1. W$_{4}$MoN$_{5}$ in P$\bar{6}$m2, hexagonal: HSE06 enthalpy of formation -0.07 eV atom⁻¹
2. BaLaCu4 in P6/mmm: PET-OMat-S (machine-learned potential) compression modulus 50 GPa
3. CdAg$_{6}$Al in P4/mmm, tetragonal: PET-MAD-S 1.6 (machine-learned potential) C$_{44}$ 39.48 GPa, ν (Hill average) 0.379, longitudinal wave speed c$_{L}$ in a polycrystal 3.429 km s⁻¹, shear sound speed (polycrystalline) 1.513 km s⁻¹, elastic Debye temperature θ$_{D}$ 196.2 K
4. NbSn$_{2}$S$_{2}$Se$_{4}$ in P3m1, trigonal: r2SCAN+rVV10 calculated band gap E$_{g}$ 0.00 eV
5. Ba$_{2}$HfTiRh$_{2}$P$_{4}$ in C222, orthorhombic: mBEEF enthalpy of formation -1.16 eV atom⁻¹
6. InGa2P2Sb in Cm: r²SCAN atomic volume 24.6 Å3/atom
7. AgHg2BSe4 in I-4, +0.8% biaxial strain in the (001) plane: GGA-PBEsol (remark: without LO-TO splitting) highest-frequency Γ mode without LO–TO splitting 536 cm⁻¹
8. Cu$_{6}$MgAl in Fm$\bar{3}$m, cubic: PET-OMat-S (machine-learned potential) compression modulus 126 GPa
9. KBC in P$\bar{6}$m2, hexagonal: r²SCAN C$_{33}$ 263.6 GPa, C$_{44}$ 49.41 GPa, ν (Hill average) 0.184, longitudinal wave speed c$_{L}$ in a polycrystal 9.406 km s⁻¹, shear sound speed (polycrystalline) 5.851 km s⁻¹, elastic Debye temperature θ$_{D}$ 849.0 K
10. Mo$_{2}$Ru$_{4}$AgAl in R$\bar{3}$m, rhombohedral: HSE06 calculated band gap E$_{g}$ 0.00 eV
11. magnesium iron hydride (Mg$_{2}$FeH$_{6}$) in Fm$\bar{3}$m, cubic, pressure: 5 GPa: LDA atomic volume 6.5 Å3/atom [measured: Mg2FeH6 (Fm-3m) at ambient pressure: volume = 7.38 Å³/atom (diffraction)]
12. BaSnV$_{2}$O$_{8}$ in P$\bar{3}$m1, trigonal: BEEF-vdW compression modulus 63 GPa
13. Fe$_{4}$Pd$_{5}$ in I4/mmm, tetragonal: HSE06 (remark: doubtful: it relaxed to a cell whose proportions differ from the given one's by over 8%) enthalpy of formation -0.30 eV atom⁻¹
14. LiRhTe2 in P-3m1: PET-OMat-S (machine-learned potential) arithmetic mean of the Voigt and Reuss shear moduli 27.11 GPa, VRH Young's modulus 69.12 GPa, C$_{11}$ 118.5 GPa, C$_{12}$ 47.48 GPa, C$_{13}$ 34.44 GPa, C$_{33}$ 47.62 GPa
15. FeCo$_{2}$Sb in I4/mmm, tetragonal: HSE06 (remark: doubtful: it relaxed to a cell whose proportions differ from the given one's by over 8%) net magnetic moment μ 1.69 μB per atom
16. 1T-hafnium diselenide in P$\bar{3}$m1, trigonal, [0001] axis strained uniaxially by +1%: LDA (VWN) calculated band gap E$_{g}$ 0.34 eV [measured: unstrained HfSe2 (P-3m1): band gap = 1.31 eV (20 K, transmittance and thermoreflectance)]